Simulation summary

| Crystal | Symmetry | Case | measured | Theory | Remark | Result |
|---|---|---|---|---|---|---|
| In4NAs3 | R3m | -0.8% biaxial strain in the (0001) plane | - | r2SCAN | - | mean atomic volume 24.8 Å³ per atom |
| ordered ZrIn0.5Al0.5 | P4/mmm | (100)-plane biaxial strain: +1% | - | LDA | - | DOS near E_F (about ±0.2 eV) 0.719 states/eV per atom; mean magnitude of the group velocity on the Fermi surface 3.933 10⁵ m/s; strain-induced change in total energy 2.448 meV per atom; mean in-plane stress σ_∥ (positive = tensile) 2.045 GPa |
| ordered PbSe0.5S0.5 | P4mm | - | - | r2SCAN+rVV10 | - | mean atomic volume 27.7 Å³ per atom |
| Li2O | Fm-3m | +1.6% uniaxial strain along [110] | unstrained Li2O (Fm-3m): volume = 8.22 Å³/atom (diffraction) | PBEsol+D3 | - | mean atomic volume 7.9 Å³ per atom |
| AgCu2PS4 | I-42m | - | - | B1WC | - | calculated E_g 2.45 eV |
| Laves phase CsBi2 | Fd-3m | - | - | r2SCAN | doubtful | DOS near E_F (about ±0.2 eV) 0.714 states/eV per atom |
| Mg8SeSTe6 | Pm | - | - | PET-MAD-S 1.6+D3(BJ) (machine-learned potential) | - | minimum optical phonon frequency ω_min at the Γ point (imaginary modes negative) 42.16 1/cm |
| Ti6AgSb2 | P-62m | - | - | LDA | - | DOS near E_F (about ±0.2 eV) 0.911 states/eV per atom |
| HfSiGe2O8 | Pmmm | - | - | r2SCAN | - | mean atomic volume 9.9 Å³ per atom |
| In2BiSbS2 | Cm | -1% strain applied along the [010] axis | - | SevenNet-0+D3(BJ) (machine-learned potential) | - | mean atomic volume 27.3 Å³ per atom |
| Zr2CoNi | P2_1/m | (001)-plane biaxial strain: -1% | - | MACE-MPA-0 (machine-learned potential) | without LO-TO splitting | maximum zone-center phonon frequency (no LO-TO splitting) 197 1/cm |
| CsCl-type CoGa | - | - | - | PET-OMAD-S (machine-learned potential) | - | longitudinal wave velocity of the polycrystalline aggregate 5.310 km/s; aggregate shear-wave velocity V_S 2.559 km/s; Debye temperature from elastic constants 379.9 K |
| Ba2CaF6 | Immm | - | - | PBEsol | doubtful | harmonic average of the effective mass of holes over crystal directions 3.937 m0 |
| SbAsO4 | I4_1md | - | - | r2SCAN | without LO-TO splitting | maximum zone-center phonon frequency (no LO-TO splitting) 757 1/cm |
| TiZrSSe3 | P3m1 | using the TiMoSSe3 cell parameters | - | rVV10 | - | minimum optical phonon frequency ω_min at the Γ point (imaginary modes negative) 19.92 1/cm |
| PdSe | P4_2/mmc | 3 GPa | PdSe (P42/mbc) at ambient pressure: volume = 19.50 Å³/atom (153 K, diffraction) | HSE06 | - | mean atomic volume 21.1 Å³ per atom |